Computed values

| Compound | Space group | Case | Method | Remark | Result | experiment |
|---|---|---|---|---|---|---|
| PdNiSi2 | P21/m | B_i | r²SCAN | - | binding energy of one added B atom -1.41 eV; volume that one added B atom takes up 9.2 Å³; change of the cell's net moment with one B atom added 0.00 μB | - |
| hexagonal MnPtGa | P63/mmc | - | r²SCAN | - | volume 15 Å³/atom | volume = 15.08 Å³/atom (diffraction) |
| Sn3Ni8Mn5 | R-3m | - | r²SCAN+rVV10 | - | formation energy -0.3 eV/atom | - |
| HgYCsTe3 | Cmcm | elements: metals | r²SCAN+rVV10 | - | energy of the cheapest swap of two unlike atoms 1.76 eV | - |
| BiS2 | C2/m | - | HSE06+D3 | - | volume 22 Å³/atom | - |
| PtV2C | P63/mmc | - | r²SCAN | - | density 10.96 g/cm³; energy above competing phases 21 meV/atom; cohesive energy 6.30 eV/atom; states at Fermi level 0.56 per eV per atom | - |
| Li5NbO5 | C2/m | ion: O, by: vacancy, directions: 1 | a search for hops corrected in HSE06 (with a learned potential, which alone relaxed some or all structures) | here with no correction for the supercell's size | migration barrier for O by vacancies along the easiest path, by HSE06 0.83 eV | - |
| Ga4InSb5 | R3m | - | the study of doping limits (r²SCAN+rVV10, against HSE06's band edges) | - | n-type doping limit below the conduction-band bottom -0.37 eV; p-type doping limit above the valence-band top -0.93 eV | - |
| Al2CuZr | P4/mmm | - | r²SCAN | - | magnetic moment 0.0 μB/atom | - |
| Bi4Cu4W7O32Se | P1 | - | HSE | - | formation energy -1.6 eV/atom | - |
| PdU2C2 | I4/mmm | - | r²SCAN+rVV10 | - | surface energy of the lowest termination of the easiest face 1.59 J/m²; work function of the lowest termination of the easiest face 3.03 eV | - |
| TlCa2Cl5 | Cmcm | - | HSE | - | computed band gap 5.4 eV | - |